Calculated properties

La2Mn2O3Te2 (I4/mmm), -2.4% (100) biaxial strain by Hartree-Fock (remark: doubtful: the result may have an error that comes from the set-up or the analysis) -> largest on-site spin moment 4.608 μ_B
NiGa2S4 (C2/m) by PBE0 -> calculated energy gap 2.5 eV [experiment: NiGa2S4 (trigonal layered, P-3m1): optical gap = 1.5 eV (single crystal, reflectance with Kramers-Kronig analysis)]
ScHfSnN (P-3m1) by HSE12+SOC -> density of electronic states g(E) within roughly 0.2 eV on either side of the Fermi level 0.246 states/eV per atom
ScSbO4 (Cmmm), +0.8% uniaxial strain parallel to [010] by DFT-LDA -> calculated energy gap 1.6 eV
Mo2RuAl (Immm) by MACE-MPA-0 (machine-learned potential) -> Voigt–Reuss–Hill shear modulus 100.8 GPa, modulus of elasticity (Hill average) 268.5 GPa, Voigt-Reuss-Hill Poisson ratio ν_VRH 0.332, polycrystalline longitudinal sound velocity 6.685 km s⁻¹, transverse sound velocity v_t of the polycrystalline aggregate 3.354 km s⁻¹, Θ_D (elastic) 455.9 K
ZrFe2Ga (Fm-3m) by MACE-MPA-0 (machine-learned potential) -> atomic volume 14 Å^3/atom
Ta4GaSiN2 (P-6m2) by DFT (PBEsol) -> C33 367.5 GPa, C44 151.8 GPa, Voigt-Reuss-Hill Poisson ratio ν_VRH 0.329, polycrystalline longitudinal sound velocity 5.251 km s⁻¹, transverse sound velocity v_t of the polycrystalline aggregate 2.653 km s⁻¹, Θ_D (elastic) 374.1 K
GaInSb2Te6 (Imm2) by optB86b-vdW -> density of electronic states g(E) within roughly 0.2 eV on either side of the Fermi level 0.445 states/eV per atom
PtNiCuAl2 (Cm) by DFT (PBEsol) -> density of electronic states g(E) within roughly 0.4 eV on either side of the Fermi level 0.453 states/eV per atom
InGaPSb (R3m), +2.4% uniaxial strain parallel to [0001] by HSE06 hybrid DFT -> calculated energy gap 0.0 eV
Y2LuAlS6 (R3) by DFT (PBEsol) -> heat of formation -1.8 eV atom⁻¹
YSc2Rh3Ni3In3 (Imm2) by r2SCAN+rVV10 -> density of electronic states g(E) within roughly 0.4 eV on either side of the Fermi level 0.625 states/eV per atom
CoO (Cmc2_1) by OFR2 -> largest on-site spin moment 2.209 μ_B [experiment: CoO (NaCl type): ordered moment = 3.8 μB (for Co, low temperature, type 2 structure, moment 11.5 deg from [001], neutron diffraction)]
K2CdHgSb2 (P-6m2) by PET-MAD-S 1.6 (machine-learned potential) (remark: without LO-TO splitting) -> highest optical phonon frequency at Γ 164 1/cm
Mn3Ga2Al (Cmmm), +4.5% shear strain between [010] and [001] by PBEsol+DMFT -> largest screened d-shell local moment in the paramagnetic phase 2.728 μ_B, largest instantaneous d-shell magnetic moment 3.088 μ_B
MgCdO2 (R3m), +3.6% (0001) biaxial strain by r2SCAN meta-GGA -> strain energy E_s 18.29 meV atom⁻¹, mean in-plane normal stress in the tension-positive convention 5.754 GPa